Computed values

* PbSrPt2O6 (P-6m2, #187): HSE06@PBE calculated band gap 2.4 eV
* Ba2YNbO6 (Fm-3m, #225): GW (G0W0 from PBE) calculated smallest direct gap 4.507 eV [experimental value: band gap 3.8 eV (powder, diffuse reflectance)]
* HfNb2TiO8 (Cmm2, #35), (010)-plane biaxial strain: +1.5%: LDA largest spin moment on one atom 0.000 μB
* Ga2AlAs3 (I-4m2, #119): PBEsol energy relative to the P-4m2 order with 44% unlike pairs 0.061 meV/atom
* Au (Im-3m, #229): r²SCAN mean Fermi velocity 14.64 10⁵ m/s, elastic constant C11 144.2 GPa, elastic constant C12 154.1 GPa, elastic constant C44 54.86 GPa
* Li2MgPb (Fm-3m, #225), with the lattice vectors of Li2CdPb: PBEsol bulk modulus 33 GPa
* MnCu2 (Pnma, #62), uniaxial [100] strain of +4.5%: LDA density of states within about 0.4 eV of the Fermi level 0.738 states/eV per atom, largest spin moment on one atom 3.079 μB
* WZrS3Se (P3m1, #156), under 2 GPa pressure: PW91 density of states within about 0.2 eV of the Fermi level 0.279 states/eV per atom
* TiMo2Ni9 (R3m, #160), uniaxial [0001] strain of -0.5%: PET-OMat-S (machine-learned potential) volume 12 Å³/atom
* CuBr, 2D sheet, with the lattice vectors of CuI: HSE06 ionization potential 6.4 eV
* Pb2CoVO6 (C2/m, #12): PBE+U volume 12 Å³/atom
* In4Ga4SSe7 (P3m1, #156), (0001)-plane biaxial strain: +1.5%: PBE+D3(BJ) energy relative to the unstrained cell 3.036 meV/atom, mean in-plane stress, positive in tension 1.304 GPa
* LiCo2P2O8 (C2): PBE+U lattice constant a 6.755 Å, lattice constant b 7.719 Å, lattice constant c 6.877 Å, β of the conventional cell 90.40 °
* K2GeF6 (P-3m1, #164), uniaxial [0001] strain of -0.75%: PBEsol electron effective mass 0.67 m_e
* HfZnO3 (R32, #155), uniaxial [0001] strain of +1.5%: PBEsol hole mass (harmonic mean over directions) 1.666 m_e, energy relative to the unstrained cell 1.406 meV/atom, uniaxial stress, positive in tension 2.776 GPa
* SnGeSe4 (P-3m1, #164), uniaxial [0001] strain of -2.4%: r²SCAN+D3(BJ) lattice constant a 3.721 Å, lattice constant c 12.05 Å, density 5.830 g/cm³, mean distance to the nearest neighbour 2.638 Å, shortest distance from Sn to its first shell of neighbours 2.682 Å, longest distance from Sn to its first shell of neighbours 2.682 Å
* VAsO5 (P-1), +1% biaxial strain in the (001) plane: PBE+D3(BJ) energy relative to the unstrained cell 0.993 meV/atom, mean in-plane stress, positive in tension 1.309 GPa
* WMoSe4, 2D sheet, biaxial in-plane strain ε = +0.5%: PBEsol mean distance to the nearest neighbour 2.521 Å, height between the outermost atoms 3.326 Å, shortest distance from W to its first shell of neighbours 2.520 Å, longest distance from W to its first shell of neighbours 2.525 Å
* zinc-blende SiGe (F-43m): MACE-MPA-0 (machine-learned potential) volume 22 Å³/atom
* HfZrSe4 (P2_1/m, #11): PBE (remark: doubtful) mean electronic relative permittivity 13.31, long-wavelength refractive index (mean over directions) 3.648
* LaLuO3 (P3m1, #156): PBE calculated band gap 4.1 eV [experimental value: LaLuO3 (Pnma): optical gap 5.6 eV (at an unstated temperature, on a single crystal)]
* Fe2IrAl (P4/mmm, #123): r²SCAN density of states within about 0.2 eV of the Fermi level 0.697 states/eV per atom, mean Fermi velocity 3.064 10⁵ m/s, spin polarisation near the Fermi level 8.54 %, largest spin moment on one atom 2.460 μB
* Sn2Ge5Si (R3m, #160): SCAN volume 25 Å³/atom
* SnPbSSe, 2D sheet, biaxial in-plane strain ε = +1.5%: PBE (remark: doubtful) ionization potential 4.0 eV